Calculated properties

Crystal	Symmetry	Case	Functional	Remark	Mean atomic volume [Å3/atom]	measured
cubic perovskite barium metasilicate	Pm-3m	-	DFT-HSE06	-	10.8	-
La$_{2}$PtSn$_{3}$	Imm2	-	DFT-PBEsol	-	27.3	-
TaTiNb$_{4}$Si$_{4}$	P4/m	-	HSE03	-	15.5	-
YGe2	I4/mmm	-	HSE03	-	23.2	-
LiO (lithium peroxide)	P4$_{2}$/mnm	-	TM	-	9.6	LiO (P63/mmc): volume 8.37 Å³/atom (diffraction)
Al$_{2}$Zr$_{2}$Zn	I4/mmm	-	PET-MAD-S 1.6 (machine-learned potential)	-	18.1	-
Rb3K2I5	Immm	-	DFT (LDA)	-	39.8	-
Pd$_{8}$Au$_{2}$AlIn	P-1	-	MACE-MPA-0 (machine-learned potential)	-	16.0	-
marcasite-type iron diselenide	-	under 4 GPa pressure	TM	-	15.6	FeSe2 (Pnnm) at ambient pressure: volume 16.48 Å³/atom (50 K, diffraction)
CoAu$_{5}$	Cmmm	-	PET-OMat-S (machine-learned potential)	not the ground state; doubtful: it relaxed to a cell whose proportions differ from the given one's by over 8%	17.0	-
PN$_{2}$F$_{5}$	P1	-	BEEF-vdW	doubtful	16.6	-
ordered Cs$_{0.5}$Rb$_{1.5}$S	P-4m2	-	DFT-r2SCAN	-	40.7	-
PbCd4SeTe4	R3m	-	r2SCAN50	-	35.2	-
Ir$_{2}$Si	Fm-3m	-	DFT-PBEsol	-	14.6	-
Au$_{2}$AgGa	I4/mmm	-	DFT-PBEsol	-	16.6	-
LiMgPtSb	F-43m	-	DFT-PBEsol	-	16.8	-
Ag$_{2}$ScSn	P4/mmm	-	PET-OMat-S (machine-learned potential)	-	20.3	-
YPt$_{4}$CuGa$_{2}$	P4/mmm	-	DFT-r2SCAN	-	15.7	-
AgCuAl2	Cm	-	EAM (force field)	doubtful: it relaxed to a cell whose proportions differ from the given one's by over 8%	15.7	-
InGaAl3Sb5	Imm2	-	r2SCAN+SOC	-	30.4	-
periclase (magnesium oxide)	-	uniaxial [111] strain of +0.75%	DFT-r2SCAN	-	9.3	unstrained MgO (Fm-3m): volume 9.31 Å³/atom (296 K, diffraction)
antiperovskite Mn4N	Pm-3m	at 12 GPa	DFT-PBEsol	-	9.6	Mn4N (Pm-3m) at ambient pressure: volume 11.57 Å³/atom (diffraction)
IrNiCu	I4mm	-	r2SCAN+SOC	-	12.2	-
Cd4RhCu	I422	-	DFT-PBEsol	-	18.3	-